According to r²SCAN+rVV10, CaN2 [Pa-3, No. 205] has a net spin moment of 0.00 μB/atom. According to DFT (r2SCAN), Ni6BP2 [I4/mmm, No. 139] has a theoretical band gap of 0.00 eV. According to r²SCAN+U, Mg10Ni5O16 [I4/mmm, No. 139] has a ρ of 4.54 g/cm^3, an energy relative to competing phases of 45 meV atom⁻¹ and a N(EF) of 0.09 per eV per atom. According to r²SCAN+rVV10, CrP2 [C2/m, No. 12] has a ρ of 5.07 g/cm^3, an energy relative to competing phases of 56 meV atom⁻¹, a cohesive energy (E_coh) of 4.00 eV/atom and a N(EF) of 0.20 per eV per atom. At the DFT (r2SCAN) level, RbPO2F2 [Pnma] shows a formation energy per atom of -2.71 eV/atom. According to PBE0, KCO2F [Cm, No. 8] has a theoretical smallest direct band-gap energy Eg,dir of 7.88 eV, a ρ of 2.09 g/cm^3 and an energy relative to competing phases of 22 meV atom⁻¹. At the DFT (r2SCAN) level, Ni2BeAl [Fm-3m, No. 225] shows a ρ of 6.15 g/cm^3, a cohesive energy (E_coh) of 4.68 eV/atom and a N(EF) of 0.51 per eV per atom. According to DFT (r2SCAN), Sc2PdAl3 [P63/mmc, No. 194] has a formation energy per atom of -0.74 eV/atom. According to DFT (r2SCAN), RbMnFeS3 [C2/m] has a mean atomic volume of 25.0 Å³ per atom. According to DFT (r2SCAN), NaB2AsO6 [I41/a] has a formation energy per atom of -2.07 eV/atom. According to DFT (PBE), K2LaAuTe3 [P63/mmc] has a net spin moment of 0.00 μB/atom. According to DFT (PBE), Eu2AlTaO6 [I4/m] has a formation energy per atom of -3.02 eV/atom. At the DFT (r2SCAN) level, CuAuF6 [R-3, No. 148] shows a mean atomic volume of 13.0 Å³ per atom. At the DFT (r2SCAN) level, Mg2Ni3GaO8 [C2/m, No. 12] (remark: the magnetic order is undecided) shows a net spin moment of 0.21 μB/atom. In the lab, NaMnF4 (P21/c) shows a volume of 12.78 Å³/atom (diffraction). According to DFT (PBE), NaMnF4 [C2/m, No. 12] (compare: structure) has a V_atom (PBE) of 13.88 Å³ per atom, a PBE formation energy of -2.588 eV/atom and a largest local magnetic moment in PBE of 3.14 μ_B. At the r²SCAN+U level, CoIn2VO6 [Pc, No. 7] shows a formation energy per atom of -1.90 eV/atom. According to DFT (r2SCAN), LaMnFeS4 [P4/nbm] has a mean atomic volume of 22.5 Å³ per atom. According to r²SCAN+rVV10, BaHfS3 [Pnma] has a ΔE for S(s) release of 2.34 eV/atom and a first-stage gravimetric sulfur release capacity of 3.9 %. At the r²SCAN+rVV10 level, TlNbF6 [R-3] shows a modulus of elasticity in shear of 12 GPa and an E of 30 GPa. At the rev-vdW-DF2 level, La2CBr2 [P-3m1, No. 164] shows a ρ of 5.32 g/cm^3. At the r²SCAN+U+rVV10 level, Fe3(PO4)2·8H2O [C2/m] shows a theoretical smallest direct band-gap energy Eg,dir of 3.28 eV. At the hybrid DFT (HSE06) level, BaInHO2 [P4/mmm] shows a theoretical smallest direct band-gap energy Eg,dir of 2.62 eV. According to DD-r²SCANH with spin-orbit coupling, K2LiGaAs2 [Ibam, No. 72] has a theoretical band gap of 2.13 eV. According to DD-r²SCANH with spin-orbit coupling, CsHSO4 [P1] has a theoretical band gap of 10.21 eV. According to DFT (r2SCAN), NaPrO2 [I41/amd, No. 141] has a formation energy per atom of -2.85 eV/atom. According to r²SCAN+rVV10, LiTlHgSe2 [I-4m2, No. 119] has a mean atomic volume of 24.9 Å³ per atom. According to DFT (r2SCAN), Zr2BiAs [P63/mmc] has a mean atomic volume of 23.1 Å³ per atom. According to DFT (PBE), VMnSi4 [P4/mmm, No. 123] (no spin) has a theoretical band gap of 0.00 eV. According to hybrid DFT (HSE06), TmBiO3 [R3c, No. 161] (remark: 4f levels left out) has a theoretical smallest direct band-gap energy Eg,dir of 4.48 eV. At the DFT (r2SCAN) level, LiMgIrSn [F-43m, No. 216] shows a formation energy per atom of -0.49 eV/atom. According to r²SCAN+D4, SiHF3 [R3m, No. 160] has a net spin moment of 0.00 μB/atom. According to r²SCAN+U+rVV10, ordered WI1.5Cl1.5 [P-62m, No. 189] has a net spin moment of 0.00 μB/atom.